Simulation summary

Q: What does r²SCAN give for cubic perovskite BaSnO3?
A: The bulk modulus is 158 GPa.
Experimentally, it has a bulk modulus of 145.87 GPa (ceramic, 298 K, 95% dense, derived from measured E and G).

Q: What does PET-MAD-S 1.6 (machine-learned potential) give for Na4HF3 (Pm-3m, #221)?
A: The bulk modulus is 42 GPa.

Task: estimate the PBEsol result for thorium cobalt silicide (ThCo2Si2) (I4/mmm, #139).
Answer: bulk modulus 164 GPa

Q: What does PET-OMAD-S (machine-learned potential) give for Pd4Si3Ge (R3, #146)?
A: The bulk modulus is 156 GPa.

Q: What does MACE-MPA-0+D3(BJ) (machine-learned potential) give for Ti4Co4SbAs3 (P-43m, #215)?
A: The bulk modulus is 194 GPa.

Task: estimate the MACE-MPA-0 (machine-learned potential) result for GeSi2C2Sn (P3m1, #156).
Answer: bulk modulus 104 GPa

Task: estimate the PET-OMat-S (machine-learned potential) result for GaAl5As3P3 (Pmm2, #25).
Answer: bulk modulus 73 GPa

Task: estimate the PBEsol result for Sn6SiGeO16 (Immm, #71).
Answer: bulk modulus 205 GPa

Q: What does EAM (force field) give for intermetallic PtAu3Ag (P1, #1)?
A: The bulk modulus is 153 GPa.

Q: What does MACE-MPA-0 (machine-learned potential) give for zirconium titanium nitride (ZrTi4N5) (Immm, #71)?
A: The bulk modulus is 246 GPa.

Task: estimate the PET-MAD-S 1.6 (machine-learned potential) result for In3GaAl2P2As4 (P1, #1).
Answer: bulk modulus 64 GPa

Task: estimate the MACE-MPA-0 (machine-learned potential) result for intermetallic RuNiCu (I4mm, #107).
Answer: bulk modulus 193 GPa

Q: What does rev-vdW-DF2 give for TaW (Pm-3m)?
A: The bulk modulus is 252 GPa.

Task: estimate the MACE-MPA-0 (machine-learned potential) result for MgZnSiGeO6 (R3).
Answer: bulk modulus 162 GPa

Task: estimate the PET-OMat-S (machine-learned potential) result for MgHgSeTe (R3m, #160).
Answer: bulk modulus 38 GPa

Q: What does PET-OMat-S (machine-learned potential) give for In3GaAlPAs4 (Cm, #8)?
A: The bulk modulus is 55 GPa.

Q: What does SevenNet-0 (machine-learned potential) give for HfZrS3O (Amm2, #38)?
A: The bulk modulus is 96 GPa.

Q: What does SevenNet-0 (machine-learned potential) give for cerium nickel arsenide (CeNiAs) (P63/mmc, #194)?
A: The bulk modulus is 104 GPa.

Task: estimate the PET-OMAD-S (machine-learned potential) result for Sr6N2BiSb (Fm-3m, #225).
Answer: bulk modulus 51 GPa

Task: estimate the RPBE result for Ag (Fm-3m, #225).
Answer: bulk modulus 74 GPa
Measurements on Ag (Fm-3m) find a bulk modulus of 103.8 GPa (300 K, adiabatic).

Task: estimate the MACE-MPA-0 (machine-learned potential) result for intermetallic Fe2CoNi (P4/mmm, #123).
Answer: bulk modulus 151 GPa

Task: estimate the SevenNet-l3i5 (machine-learned potential) result for InGa2Al2Sb4As (Cm).
Answer: bulk modulus 42 GPa

Task: estimate the PBE result for chromium tantalum oxide (CrTaO4) (Cmmm, #65).
Answer: bulk modulus 215 GPa
Experimentally, CrTaO4 (alloy, P42/mnm) has a bulk modulus of 181 GPa.

Q: What does MACE-MPA-0 (machine-learned potential) give for Si2CGe (I-42d)?
A: The bulk modulus is 115 GPa.

Q: What does PET-MAD-S 1.6 (machine-learned potential) give for cubic perovskite CsCdF3?
A: The bulk modulus is 62 GPa.
Experimentally, it has a bulk modulus of 63.31 GPa (perovskite (cubic), 298 K, adiabatic, ultrasonic pulse).

Task: estimate the MACE-MPA-0+D3(BJ) (machine-learned potential) result for Sn4Se3S5 (Cm, #8).
Answer: bulk modulus 35 GPa

Q: What does PET-OMAD-S (machine-learned potential) give for Cd2Sn2As3P (C2, #5)?
A: The bulk modulus is 55 GPa.

Task: estimate the Stillinger-Weber (force field) result for Cd6ZnHg3Se2Te8 (C2).
Answer: bulk modulus 46 GPa

Task: estimate the MACE-MPA-0+D3(BJ) (machine-learned potential) result for MgCdZn2Si2O8 (C2, #5) (remark: doubtful: it relaxed to a cell whose proportions differ from the given one's by over 8%).
Answer: bulk modulus 85 GPa

Task: estimate the rev-vdW-DF2 result for SeS (P4/mmm, #123).
Answer: bulk modulus 78 GPa

Task: estimate the PET-OMat-S+D3(BJ) (machine-learned potential) result for CuZnCdScS4 (I-4, #82).
Answer: bulk modulus 73 GPa

Task: estimate the SevenNet-l3i5 (machine-learned potential) result for Ba3Ti2NbO9 (P-3m1).
Answer: bulk modulus 144 GPa